Simulation summary

Calculations on an ultrathin sheet of ordered Sn₀.₅Ge₀.₅Se [P2₁/m] (number of layers: 1) with HSE06@PBE yield a calculated band gap of 1.23 eV.
Calculations on CoBr₂Cl [Cmcm] with HSE06 hybrid DFT yield a calculated band gap of 2.20 eV.
With GGA-PBE, we obtain for Nb3VO8 [C222] a calculated band gap of 0.00 eV.
In the lab, Bi2Se3 (tetradymite-type layered, R-3m) shows an optical gap of 0.82 eV (few layers, film, 2 layers, optical absorption). Calculations on a sheet of rhombohedral Bi2Se3 [R-3m] (1 layer) with LDA (VWN) yield a calculated band gap of 0.83 eV.
With GGA-PBEsol, we obtain for MnSbS₂Br(010) [C2/m] (t_film = 5.7 Å) (remark: doubtful: the gap is so narrow that the bands may be crossed or inverted) a calculated band gap of 0.10 eV.
With PW91, we obtain for Ta3HfNbC5 [Cm] a calculated band gap of 0.00 eV.
With HSE06+D3(BJ), we obtain for Al₃PAsSb(11-20) [P3m1] (t_film = 6.2 Å) a calculated band gap of 0.71 eV.
Experiment gives CdTe (F-43m) a band gap of 1.51 eV (single crystal, 300 K, optical absorption). Calculations on zinc-blende CdTe [F-43m] with GGA-PBEsol yield a calculated band gap of 0.65 eV.
Measurements on bulk ZnS (4H, P63mc) find a band gap of 3.85 eV. With HSEsol, we obtain for the (10-10) surface of 4H-ZnS [P63mc] (6.7 Å film) a calculated band gap of 3.21 eV.
As measured, WS2 (R3m) has a band gap of 2.38 eV (nanostructure, 1 layer, 295 K, scanning tunnelling spectroscopy). With DFT-LDA, we obtain for an ultrathin sheet of rhombohedral WS₂ (number of layers: 1) a calculated band gap of 1.99 eV.
With GGA-PBEsol, we obtain for Ga₂AlSb₃(100) [Imm2] (t_film = 6.5 Å) a calculated band gap of 0.00 eV.
With vdW-DF-cx, we obtain for GaBNAs [Pmn2₁] a calculated band gap of 0.42 eV.
In the lab, bulk PbF2 (CaF2 type, Fm-3m) shows a band gap of 5.0 eV (approximate). Calculations on β-PbF₂(111) (t_film = 3.5 Å) with PW91 yield a calculated band gap of 3.58 eV.
Calculations on EuSrO₂(110) [P4/mmm] (t_film = 5.1 Å) with r2SCAN meta-GGA yield a calculated band gap of 0.00 eV.
Calculations on NiBi₂(001) [C2/m] (t_film = 10.9 Å) with DFT-LDA yield a calculated band gap of 0.00 eV.
Calculations on ordered ZnS₀.₅Se₀.₅ [R3m] with DFT-LDA yield a calculated band gap of 1.58 eV.
Calculations on LaTeF [P4/nmm] with HSE06 hybrid DFT yield a calculated band gap of 1.14 eV.
With GGA-PBE, we obtain for orthorhombic CsPbBr₃(010) [Pnma] (t_film = 4.5 Å) a calculated band gap of 3.87 eV.
Calculations on an ultrathin sheet of BiSbSeTe₂ [R3m] (number of layers: 1) with r²SCAN+D3(BJ) yield a calculated band gap of 1.24 eV.
Calculations on Pt2GeSi [Pmn21] with r2SCAN meta-GGA yield a calculated band gap of 0.00 eV.
With GGA-PBE, we obtain for a thin film exposing the (0001) face of TaMo₄ (~14 Å thick ({111} of the parent cubic lattice), outermost Mo replaced by W) a calculated band gap of 0.00 eV.
Calculations on Cs6O2ICl [P-6m2] with HSE06@PBE yield a calculated band gap of 3.09 eV.
Calculations on CsScBr₂Cl [P4/mmm] with SCAN yield a calculated band gap of 0.00 eV.
Calculations on ordered W₀.₂₅Mo₀.₇₅(110) [P4/mmm] (t_film = 6.7 Å) with GGA-PBE yield a calculated band gap of 0.00 eV.
In experiments on GaTe0.5Se0.5 (alloy, monoclinic, C2/m), the band gap is 1.8 eV (nanostructure, photoluminescence). With DFT-LDA, we obtain for an ultrathin sheet of ordered GaTe₀.₅Se₀.₅ [Cm] (number of layers: 1) a calculated band gap of 1.20 eV.
Calculations on the (11-20) surface of LiCrPBr [P3m1] (5.3 Å film) with GGA-PBE yield a calculated band gap of 0.36 eV.
In the lab, bulk MoB2 (phase not stated) shows a band gap of 0 eV (a metal, no gap). With GGA-PBEsol, we obtain for MoB₂(10-10) [P6₃/mmc] (t_film = 5.0 Å) a calculated band gap of 0.00 eV.
Calculations on Cd₃ZnTe₂S₂ [Cmm2] with r2SCAN meta-GGA yield a calculated band gap of 0.98 eV.
In experiments on bulk LaAlO3 (rhombohedral perovskite, R-3c), the band gap is 5.5 eV (single crystal, 300 K, VUV optical absorption). With GGA-PBE, we obtain for LaAlO₃(100) [I4/mcm] (t_film = 8.1 Å) a calculated band gap of 3.70 eV.
Experiment gives bulk MgTa2O6 (P42/mnm) a band gap of 4.28 eV (absorption edge in optical transmission). Calculations on trirutile-type MgTa₂O₆(001) (t_film = 9.2 Å) with DFT-LDA yield a calculated band gap of 2.49 eV.
When GaP (P63mc) is measured, the band gap is 2.19 eV (nanostructure, film, 10 K, photoluminescence excitation). Calculations on wurtzite GaP(11-20) (t_film = 5.8 Å) with HSE06@PBE yield a calculated band gap of 1.81 eV.
As measured, bulk In0.5Ga0.5P (alloy, F-43m) has a band gap of 1.92 eV (298 K, totally disordered alloy, near 1:1 Ga:In). Calculations on ordered In₀.₅Ga₀.₅P(11-20) [P3m1] (t_film = 4.0 Å) with HSE06@PBE yield a calculated band gap of 2.61 eV.